Computed values

1. cubic InCuPdCo (space group F-43m), at p = 4 GPa: r2SCAN+rVV10 net magnetization 0.50 μB per atom
2. hcp iron: SevenNet-0 (machine-learned potential) minimum optical phonon frequency ω_min at the Γ point (imaginary modes negative) 141.1 1/cm
3. hexagonal FeCu (space group P-6m2): DFT-PBEsol theoretical bandgap energy 0.00 eV
4. tetragonal Pt3Ir (space group P4/mmm), applied [100]–[001] shear of +1.2%: DFT-r2SCAN DOS within ~0.2 eV of E_F 1.592 states/eV per atom
5. rhombohedral InAlN2 (space group R-3m), +0.75% [0001] uniaxial strain: DFT (LDA) E_strain 0.750 meV per atom, stress along the uniaxial loading direction (positive for tension) 3.418 GPa
6. monoclinic NaSb (space group P2_1/c): DFT-r2SCAN atomic volume 29.8 Å3/atom; vs measured: volume = 29.80 Å³/atom (diffraction)
7. orthorhombic Co4NbTi (space group Pmma), (010)-plane biaxial strain: +2.4%, cell clamped out of plane: DFT-PBEsol average nearest-neighbor distance ⟨d_NN⟩ 2.485 Å, shortest bond length from Nb to its first coordination sphere 2.759 Å, maximum first-shell Nb–neighbour separation r_max 2.946 Å
8. trigonal GaInCu2O4 (space group P-3m1): DFT-PBE (remark: doubtful) m_h* (harmonic average over directions) 3.140 m_0
9. orthorhombic lead sesquioxide (space group Cmcm): rev-vdW-DF2 unit-cell edge length a 3.379 Å, unit-cell edge length b 11.15 Å, cell length c 8.202 Å, density ρ 9.935 g/cm^3, average nearest-neighbor distance ⟨d_NN⟩ 2.265 Å; vs measured: Pb2O3 (monoclinic, P21/c): density = 9.95 g/cm³
10. monoclinic BiAg2S3 (space group P2_1/c): DFT-PBEsol density ρ 6.186 g/cm^3, average nearest-neighbor distance ⟨d_NN⟩ 2.424 Å, unit-cell edge length a 6.887 Å, unit-cell edge length b 6.900 Å, cell length c 13.61 Å, β (conventional cell) 120.1 °
11. Mg4STe3 (space group P-4m2): optB88-vdW atomic volume 31.2 Å3/atom
12. rhombohedral NbCrN2 (space group R-3m): DFT-PBE (remark: doubtful: it includes the strain energy of another functional's geometry) formation energy from the elements -0.69 eV atom⁻¹
13. MgZn3S4 (space group P3m1), on the lattice of CdZn3S4: DFT-PBEsol average nearest-neighbor distance ⟨d_NN⟩ 2.355 Å, mean bond length between the Mg site and its 4 nearest neighbours 2.428 Å
14. trigonal InAgNi (space group P3m1), +1% [1-100] uniaxial strain: CHGNet 0.3.0 (machine-learned potential) E_strain -0.348 meV per atom, stress along the uniaxial loading direction (positive for tension) -0.484 GPa
15. monoclinic Zr2Hf3S10 (space group C2/m), +2% [010] uniaxial strain: PBE+D3(BJ) m_h* (harmonic average over directions) 0.645 m_0, E_strain 3.420 meV per atom, stress along the uniaxial loading direction (positive for tension) 2.576 GPa
16. BaSrHfPbO6 (space group F-43m), on the lattice of BaSrHfTiO6: DFT-r2SCAN (remark: doubtful) m_h* (harmonic average over directions) 0.618 m_0